DFT results

- Pt8TaZr [Cmmm]: HSE06 hybrid DFT electronic DOS in a window of about ±0.2 eV centered on the Fermi energy 0.613 states/eV per atom
- α-Bi2SeO5 [Aem2], +1.8% shear strain between [001] and [100]: rSCAN computed smallest valence-to-conduction band gap at the same k-point 3.363 eV
- Li2Rh3 [R-3m]: DFT (PBEsol) V/N 14 A^3/atom
- Br5C2F6SeTa [Cmc21]: HSE06+D3(BJ) computed smallest valence-to-conduction band gap at the same k-point 3.176 eV
- N3Cl [Cmc21], at 1 GPa: HSE06+BSE binding energy Eb of the lowest-energy direct exciton 3.314 eV, spectral position of the lowest-energy bright exciton 2.345 eV
- Co6Sc4TaTi [I4/mmm]: DFT (PBEsol) V/N 14 A^3/atom
- GeO4Ti [C2]: DFT (PBEsol) E_f -2.4 eV/atom
- AsGaIn5Sb5 [P3m1], +0.75% equibiaxial strain in (0001): PET-OMAD-S+D3(BJ) (machine-learned potential) V/N 32 A^3/atom
- PSi [C2/m]: CAM-B3LYP (remark: doubtful: differences from other cells or methods may come from unequal k-meshes, smearings or other settings) computed smallest valence-to-conduction band gap at the same k-point 4.729 eV [experimental value: PSi (Cmc21): band gap = 1.71 eV]
- Co6N [P-31m], no spin: WC (remark: doubtful: it includes the strain energy of another functional's geometry) total energy with respect to the ferromagnetically initialised solution 127.0 meV per Co atom
- B2V [R-3m]: RPA@r2SCAN E_f -0.6 eV/atom [experimental value: B2V (hexagonal, P6/mmm): formation enthalpy = -203.9 kJ/mol, or -0.7044 eV/atom]
- ScInPbCl6 [P312], +1.5% uniaxial strain along [0001]: DFT (PBEsol) computed bandgap energy 2.8 eV